Calculated properties

| formula | space group | case | experimental value | method | remark | cell volume per atom [A^3/atom] |
|---|---|---|---|---|---|---|
| W$_{4}$SeTe$_{7}$ | Cm | - | - | r2SCAN+rVV10 | - | 25 |
| TaMoAs$_{2}$ | Imm2 | +2% biaxial strain in the (100) plane | - | r2SCAN | - | 17 |
| NiAs-type titanium monoarsenide | P6$_{3}$/mmc | at 2 GPa | - | PET-OMAD-S (machine-learned potential) | doubtful: it relaxed to a cell whose proportions differ from the given one's by over 8% | 17 |
| Y3GaSe2 | Immm | -1% biaxial strain in the (001) plane | - | r2SCAN | - | 24 |
| Ba$_{2}$NF | R$\bar{3}$m | +0.8% biaxial strain in the (0001) plane | - | PBEsol | - | 22 |
| InGaAsP | P$\bar{4}$m2 | -0.75% uniaxial strain along [001] | - | GFN1-xTB (tight binding) | - | 24 |
| RbKCd$_{2}$As$_{2}$ | P4mm | - | - | r2SCAN | - | 29 |
| wurtzite CdS | P63mc | -2.25% uniaxial strain along [1-100] | unstrained CdS (P63mc): volume 25.12 Å³/atom (diffraction) | PET-OMAD-S (machine-learned potential) | - | 25 |
| PtSnSe$_{4}$ | C2/m | - | - | r2SCAN+D3(BJ) | - | 24 |
| LaEu$_{3}$Po$_{4}$ | Pm$\bar{3}$m | - | - | r2SCAN | - | 37 |
| RbK3Na2As2 | P3m1 | -2% uniaxial strain along [11-20] | - | HSE06 | - | 33 |
| ScAgF$_{4}$ | P4/mmm | - | - | BLYP | - | 13 |
| MoRh$_{6}$Ga | P4/mmm | - | - | PBEsol | - | 14 |
| VFe$_{3}$Se$_{4}$ | P$\bar{4}$3m | - | - | PET-OMat-S (machine-learned potential) | - | 22 |
| yuanjiangite (AuSn) | - | - | volume 22.35 Å³/atom (diffraction) | PBEsol | - | 23 |
| molybdenum monocarbide | Cmcm | - | - | r2SCAN | - | 11 |
| GaGeBi | R-3m | - | - | r2SCAN | - | 29 |
| Ag$_{2}$SrCdCl$_{6}$ | R3 | - | - | HSE06 | - | 27 |
| Nb$_{2}$WMo | Cmm2 | - | - | SCAN | - | 17 |
| Nb$_{2}$Pd | Fmmm | +0.5% biaxial strain in the (100) plane | - | OFR2 | - | 17 |
| TaMo$_{2}$ | Cmme | - | - | PBEsol | - | 16 |
| Co$_{2}$Al$_{2}$Si | P$\bar{3}$m1 | -2% uniaxial strain along [0001] | - | r2SCAN+rVV10 | - | 12 |
| Ba$_{3}$P$_{2}$O$_{2}$Te$_{6}$ | P$\bar{3}$m1 | - | - | PBEsol | - | 33 |
| Al$_{4}$NP$_{2}$As | Pmm2 | -1% uniaxial strain along [001] | - | r2SCAN | - | 18 |